Computed values

formula & space group & case & theory & remark & result & experiment \\
\hline
monoclinic VCrPt4 & C2/m & - & DFT-PBE & not the ground state & lattice constant a 9.213 angstrom; unit-cell parameter b 2.747 angstrom; lattice parameter c 7.607 angstrom; mass per unit volume 16.73 g/cc; ⟨dNN⟩ 2.694 angstrom; β (conventional cell) 114.4 deg & - \\
Si6Ge3CSn2 & P1 & As substituting for Ge (next to 1 Ge, 1 Si and 2 Sn), 1 in 12 & DFT-PBEsol & - & lattice constant a 6.684 angstrom; unit-cell parameter b 6.686 angstrom; lattice parameter c 6.715 angstrom; average distance from the impurity site to the 4 nearest atoms 2.498 angstrom; atomic volume change ΔΩ/Ω0 0.051 % & - \\
ZrNBr & Pmmn & sheet, 2 layers & GLLB-SC & - & conduction-band effective mass 0.40 m₀ & - \\
ScCo2Si2 & I4/mmm & (100) surface, 3.7 Å film & DFT (LDA) & doubtful: it includes the strain energy of another functional's geometry & surface energy γ 2.46 J/m² & - \\
tetragonal PbCdSeS & I-4m2 & - & DFT-r2SCAN & - & DOS within ~0.4 eV of EF 0.119 states/eV per atom & - \\
rhombohedral Hf3Ti2N5 & R-3m & - & TPSS & - & DOS within ~0.4 eV of EF 0.371 states/eV per atom & - \\
orthorhombic yttrium orthoaluminate & Imma & titanium-for-yttrium substitution, site fraction 1/8 & DFT-PBE & - & energy of substitution 3.29 eV & - \\
rocksalt lithium chloride & Fm-3m & (001) slab, 12.9 Å thick & DFT-HSE06 & - & valence band maximum below the vacuum level 8.06 eV & - \\
α-tin selenide & - & two-dimensional crystal, N = 2 layers & HSE06@PBE & - & computed smallest direct gap 1.489 eV & bulk SnSe (orthorhombic layered, Pnma): smallest direct gap = 1.06 eV (single crystal, 300 K, spectroscopic ellipsometry) \\
rhombohedral Rb2LiInCl6 & R-3m & - & vdW-DF & - & harmonic average of the effective mass of holes over crystal directions 1.804 m₀ & - \\
orthorhombic sodium tantalate & Cmcm & (100) slab, 10.8 Å thick & MS2 & doubtful: it includes the strain energy of another functional's geometry & surface energy γ 0.35 J/m² & - \\
monoclinic In2Ga2As3Sb & Pm & - & DFT-PBEsol & doubtful & GH 28.26 GPa; VRH Young's modulus 72.52 GPa; Voigt-Reuss-Hill Poisson ratio ν_VRH 0.283; Vickers hardness predicted by an empirical model 4.268 GPa; longitudinal sound velocity vl (polycrystalline) 4.101 km s⁻¹; shear sound speed (polycrystalline) 2.256 km s⁻¹ & - \\